Q: What does PBEsol give for SCOC (I4/mmm) (uniaxially strained by +3% along [110])?
A: The density of states within about 0.2 eV of the Fermi level is 0.133 states/eV per atom, the energy relative to the unstrained cell is 6.650 meV/atom and the uniaxial stress, positive in tension is 4.184 GPa.

Q: What does r2SCAN give for ordered TiTa0.5Nb0.5Co2Al2 (Cm) ((001) plane strained biaxially by +3%, remaining dimensions unchanged)?
A: The density of states within about 0.4 eV of the Fermi level is 0.741 states/eV per atom, the energy relative to the unstrained cell is 28.76 meV/atom and the mean in-plane stress, positive in tension is 10.58 GPa.

Task: estimate the TASK result for fluorotribromomethane (Pnma) (at p = 6 GPa) (remark: doubtful).
Answer: mean electron effective mass 3.05 electron masses

Q: What does r2SCAN+SOC give for Cu3Ti (Pm-3m) (using the TiPd3 cell parameters)?
A: The calculated band gap is 0.00 eV.

Task: estimate the HSE06 result for Ti5Pt3Ni2Ge5 (C2) (at 5 GPa).
Answer: volume 15.9 Å³ per atom

Q: What does r2SCAN+D3(BJ) give for ordered In0.375Ga0.625Se0.625S0.375 (P3m1)?
A: The volume is 25.1 Å³ per atom.

Q: What does r2SCAN give for Al2CoLu (Cmcm) (remark: without LO-TO splitting)?
A: The highest zone-center phonon frequency is 358 cm⁻¹.

Q: What does LAK give for LaMnO3 (Pm-3m)?
A: The volume is 12.2 Å³ per atom.
When LaMnO3 (Pnma) is measured, the volume is 12.14 Å³/atom (diffraction).

Task: estimate the PBEsol result for ordered Sn0.5Ge0.5InP2 (Fmm2) (under biaxial strain of -1.5% in the (001) plane).
Answer: volume 23.4 Å³ per atom

Task: estimate the MACE-MPA-0+D3(BJ) (machine-learned potential) result for C10H8 (P21/c) (at 1 GPa) (remark: doubtful: it relaxed to a cell whose proportions differ from the given one's by over 8%; without LO-TO splitting).
Answer: highest zone-center phonon frequency 3174 cm⁻¹

Q: What does HSE06 give for BrCl5Cs2Ru (I4mm) (+1.5% [100] uniaxial strain, lateral dimensions fixed)?
A: The net magnetic moment is 0.22 μB per atom.

Task: estimate the HSE06 result for NaAg3HfTe4 (P-43m) (+0.8% uniaxial strain along [001]).
Answer: calculated smallest direct gap 2.978 eV, hole mass (harmonic mean over directions) 0.516 m_e, energy relative to the unstrained cell 0.153 meV/atom and uniaxial stress, positive in tension 0.215 GPa

Task: estimate the MACE-MPA-0 (machine-learned potential) result for AsS4Sc4 (I4/m).
Answer: shear modulus (Hill average) 52.90 GPa, Young's modulus (Hill average) 127.4 GPa, elastic constant C11 157.6 GPa, elastic constant C12 22.83 GPa, elastic constant C13 24.04 GPa and elastic constant C33 192.2 GPa

Q: What does SCAN give for Co4Ge6Hf (I-42m) (remark: doubtful: the average over energy may be far from the value at the Fermi level itself, and can even change the other way)?
A: The density of states within about 0.4 eV of the Fermi level is 0.488 states/eV per atom.

Task: estimate the vdW-DF-cx result for FePt2Rh (I-4m2).
Answer: density of states within about 0.2 eV of the Fermi level 1.238 states/eV per atom, mean Fermi velocity 2.681 10⁵ m/s, spin polarisation near the Fermi level 4.41 % and largest spin moment on one atom 2.962 μB

Task: estimate the r2SCAN+D3(BJ) result for S9Sb2Si3 (P63/m) ((0001) plane strained biaxially by +2%, remaining dimensions unchanged).
Answer: mean distance to the nearest neighbour 2.173 Å, shortest distance from Sb to its first shell of neighbours 2.484 Å and longest distance from Sb to its first shell of neighbours 2.484 Å